First-principles data

BaPdSn₃ (I4mm) by r2SCAN => lattice constant a 4.925 Å, lattice constant c 11.257 Å [experimental value: a = 4.879 Å (X-ray powder diffraction)]
La-substituted wurtzite Ga₀.₇₅Sc₀.₂₅N (12.5% cation-site substitution), stress-free, one quasi-random Ga30Sc12La6N48 cell by PBEsol (remark: not checked against measurements) => lattice constant a 3.381 Å, lattice constant c 5.260 Å
anatase polymorph of TiO₂ doped substitutionally with 1 Sr (for Ti) and interstitially with 2 H per 16 formula units, lowest arrangement found, stress-free, space group C2, the ideal anatase cell's axes a ≤ b by r2SCAN+rVV10 (remark: not checked against measurements) => lattice constant a 3.767 Å, lattice constant b 3.767 Å, lattice constant c 10.063 Å, volume per formula unit 35.71 Å³, largest deviation of a cell angle from 90° 0.2 degrees
ZrO₂, polar orthorhombic Pca21 structure, O sublattice 6.25% vacant with no charge compensation, stress-free, Zr32O60 cell by PBEsol (remark: not checked against measurements) => lattice constant a 5.253 Å, lattice constant b 5.054 Å, lattice constant c 5.025 Å
Gd-doped layered hexagonal GaN (8.33% of cation sites, layers held flat), clamped to the wurtzite phase's (0001) plane at -2% biaxial strain, one quasi-random Ga44Gd4N48 cell by r2SCAN (remark: not checked against measurements) => lattice constant a 3.177 Å, lattice constant c 5.746 Å
polar orthorhombic (Pca21) ZrO2 with Ba on 6.25% of the cation sites and compensating vacancies on 3.12% of the O sites, stress-free, one quasi-random Zr30Ba2O62 cell by PBEsol (remark: not checked against measurements) => lattice constant a 5.299 Å, lattice constant b 5.049 Å, lattice constant c 5.132 Å
IrSn2 (Fm-3m) by r2SCAN => lattice constant a 6.367 Å [experimental value: a = 6.34 Å (fluorite, 298 K)]
layered hexagonal (held flat) GaN with Y on 16.7% of the cation sites, clamped to the wurtzite phase's (0001) plane at +1% biaxial strain, one quasi-random Ga40Y8N48 cell by r2SCAN (remark: not checked against measurements) => lattice constant a 3.325 Å, lattice constant c 5.066 Å